Computed values

With B3LYP, we obtain for ordered Ga0.5Al0.5N in #156 (0.5 GPa) a calculated minimum direct energy gap of 4.402 eV.
Calculations on Al2ScN3 in #36 with B3LYP yield a calculated minimum direct energy gap of 4.677 eV.
Experiment gives unstrained TlI (Cmcm) a band gap of 2.8 eV. With HSE06@PBE, we obtain for TlI in Fm-3m (+0.5% biaxial strain in the (001) plane) a calculated energy gap of 2.75 eV.
With DFT-PBEsol, we obtain for RuNi in R-3m (+3% biaxial strain in the (0001) plane) a density of states within about 0.2 eV of the Fermi energy of 1.406 states/eV per atom, an average Fermi velocity of 3.614 10⁵ m/s, an energy relative to the unstrained structure of 37.33 meV/atom and an average in-plane normal stress (+ tensile, − compressive) of 15.64 GPa.
Calculations on Ga2Se2Te in #160 with rev-vdW-DF2 yield a formation enthalpy of -0.34 eV per atom.
As measured, AlGaO3 (alloy, R-3c) has a band gap of 6.45 eV (film, XPS energy-loss onset). With DFT-r2SCAN, we obtain for AlGaO3 in #167 a calculated energy gap of 3.73 eV.
Calculations on Ni2GeSi in Pmc21 (+1% uniaxial strain along [001]) with MACE-MPA-0 (machine-learned potential) yield an atomic volume of 12.9 Å3/atom.
With DFT-r2SCAN, we obtain for GaIn2Sb3 in #156 a density of states within about 0.2 eV of the Fermi energy of 0.028 states/eV per atom.